{"formula": "tetragonal BaPbHf2O6", "sg": "P4/mmm", "case": "+1.8% shear strain between [100] and [001]", "xc": "HSE06@PBE", "computed Eg^dir [eV]": 4.938}
{"formula": "orthorhombic SnGe9", "sg": "Imm2", "xc": "PET-OMAD-S (machine-learned potential)", "ΔEf [eV atom⁻¹]": 0.02}
{"formula": "spinel CdCr2S4", "sg": "Fd-3m", "case": "on the lattice of MnCr2S4", "xc": "DFT (PBE)", "largest single-site spin moment (m_max) [μB]": 2.710, "experimental value": "unstrained CdCr2S4 (normal cubic spinel, Fd-3m): ordered moment = 3 μB (single crystal, for Cr, 2 K, SQUID magnetometry)"}
{"formula": "CdI2-type MgCl2", "case": "+0.5% biaxial strain in the (0001) plane", "xc": "rVV10", "frequency of the lowest Γ-point optical mode (negative values denote imaginary frequencies) [1/cm]": 153.5}
{"formula": "tetragonal NbP2", "sg": "I4/mmm", "xc": "DFT (r2SCAN)", "near-Fermi-level density of states (DOS, window half-width ≈ 0.2 eV) [states/eV per atom]": 0.385, "average electron speed at the Fermi level [10⁵ m/s]": 8.656, "modulus of rigidity (Hill average) [GPa]": 106.5, "Young's modulus (Voigt–Reuss–Hill average) [GPa]": 264.1, "stiffness matrix element C11 [GPa]": 320.3, "stiffness matrix element C12 [GPa]": 87.45}
{"formula": "4H-SiC", "sg": "P6_3mc", "case": "at 5 GPa", "xc": "DFT (PBE)", "volume change [%]": -2.223}
{"formula": "Th3Si2", "sg": "P4/mbm", "case": "+2% biaxial strain in the (100) plane", "xc": "DFT (r2SCAN)", "near-Fermi-level density of states (DOS, window half-width ≈ 0.2 eV) [states/eV per atom]": 0.841, "strain energy Es [meV/atom]": 11.16, "average in-plane stress (σxx + σyy)/2 (tensile > 0) [GPa]": 3.306}
{"formula": "trigonal Al3P2As", "sg": "P3m1", "case": "+1% uniaxial strain along [0001], other dimensions held", "xc": "PBE+D3(BJ)", "strain energy Es [meV/atom]": 1.062, "uniaxial stress σ (positive in tension) [GPa]": 1.605}
{"formula": "trigonal IrAl", "sg": "P3m1", "case": "-3% biaxial strain in the (0001) plane", "xc": "DFT (PBEsol)", "near-Fermi-level density of states (DOS, window half-width ≈ 0.2 eV) [states/eV per atom]": 0.598}
{"formula": "orthorhombic ScTaO4", "sg": "Cmmm", "case": "on the lattice of YTaO4", "xc": "DFT (PBEsol)", "remark": "without LO-TO splitting", "maximum zone-center phonon frequency (no LO-TO splitting) [1/cm]": 705}
{"formula": "Eu2Mn5B4", "sg": "Fmmm", "xc": "PBE+U", "a-axis lattice constant [Å]": 5.325, "b-axis length [Å]": 9.904, "c [Å]": 11.05}
{"formula": "MoReSTe3", "sg": "P3m1", "xc": "PBE+D3(BJ)", "D_calc [g cm⁻³]": 8.914, "mean nearest-neighbour (NN) spacing [Å]": 2.615, "a-axis lattice constant [Å]": 3.357, "c [Å]": 13.31, "⟨d⟩ from the Mo site to its 6 NNs [Å]": 2.574}
{"formula": "rhombohedral Ge2SeTe", "sg": "R-3m", "xc": "PET-OMat-S (machine-learned potential)", "cell volume per atom [Å^3/atom]": 24.9}
{"formula": "trigonal PbSi5C6", "sg": "P31m", "xc": "PBE0@PBE", "computed Eg [eV]": 3.74}
{"formula": "monoclinic FeNi3B4", "sg": "Pm", "case": "+5.4% shear strain between [010] and [001]", "xc": "DFT (PBE)", "total magnetic moment per atom [μ_B/atom]": 0.08}
{"formula": "tetragonal Sn2MgO3", "sg": "P4/nmm", "xc": "HSE06@PBE", "computed Eg [eV]": 1.80}
{"formula": "B11 TiAu", "sg": "P4/nmm", "xc": "DFT (PBEsol)", "frequency of the lowest Γ-point optical mode (negative values denote imaginary frequencies) [1/cm]": 105.2}
{"formula": "monoclinic Li2NiTiS4", "sg": "P2/m", "case": "+1% uniaxial strain along [001]", "xc": "PET-OMat-S (machine-learned potential)", "cell volume per atom [Å^3/atom]": 16.0}
{"formula": "cubic perovskite PbSnO3", "sg": "Pm-3m", "xc": "DFT (PBE)", "effective mass of electrons [m_0]": 0.22}
{"formula": "trigonal Hg2SSe", "sg": "P3m1", "case": "-3.6% biaxial strain in the (0001) plane", "xc": "DFT (PBEsol)", "a-axis lattice constant [Å]": 4.101, "c [Å]": 7.204, "D_calc [g cm⁻³]": 8.106, "mean nearest-neighbour (NN) spacing [Å]": 2.546, "d_min(S–first shell) [Å]": 2.506, "maximum first-shell S–neighbour separation r_max [Å]": 2.546}
{"formula": "hexagonal SnO2", "sg": "P6_222", "xc": "DFT (PBE)", "effective mass of electrons [m_0]": 0.36, "experimental value": "SnO2 (P42/mnm): electron mass = 0.3 m_e (density-of-states)"}
{"formula": "hexagonal AgInPCl", "sg": "P-6m2", "xc": "DFT (PBE)", "cell volume per atom [Å^3/atom]": 26.5}
{"formula": "orthorhombic ZrWNi", "sg": "Imma", "case": "spins ferromagnetic", "xc": "DFT (r2SCAN)", "remark": "doubtful", "cell volume per atom [Å^3/atom]": 16.3}
{"formula": "orthorhombic GeSnO4", "sg": "Cmmm", "xc": "HSE06@PBE", "computed Eg [eV]": 2.76}